First-principles data

With r2SCAN meta-GGA, we obtain for ZrIrCuSn (F-43m) a magnetic moment of 0.0 μB/atom.
With DFT (PBE), we obtain for a (001)-oriented LiBa2Pt2 surface (Immm) a surface energy of 0.4 J/m2.
With r2SCAN+rVV10, we obtain for the (100) surface of BiRhTe (P21/c) a work function of 4.8 eV.
With DFT (PBEsol), we obtain for SrUO4 (R-3m) a magnetic moment of 0.0 μB/atom.
Calculations on CrAsP (C2/m) with r2SCAN meta-GGA yield a volume of 14 Å³/atom.
Calculations on Si: the Si(001) surface with 1 C, 3 O and 2 H added, structure ecd5b0 with r2SCAN meta-GGA yield an energy from the start of -5.92 eV.
With r2SCAN meta-GGA, we obtain for a neutral vacancy on the O sublattice in BaAcGaO4 (I4mm) a change of the net moment by a vacancy of 0.00 μB.
Calculations on NaCl-type lanthanum antimonide with DFT (PBE) yield a volume of 35 Å³/atom. Measurements on it find a volume of 33.93 Å³/atom (diffraction).
Calculations on MgTe with Na impurities at 10^17.65 cm⁻³, grown at 680 °C under conditions corresponding to 1 on a scale from anion-poor (0) to anion-rich (1) with VASP (PBEsol) yield a log10 of the holes per cm³ of 16.79, a log10 of the solubility per cm³ of 19.42 and a supersaturation of -0.344 eV.
Calculations on ThGeSe (P2_1/m) with r2SCAN+rVV10 yield a magnetic moment of 0.0 μB/atom.
With r2SCAN+rVV10, we obtain for KBICl3 (P21) a formation energy of -1.3 eV/atom.
With r2SCAN meta-GGA, we obtain for β-rubidium oxalate a formation energy of -1.7 eV/atom.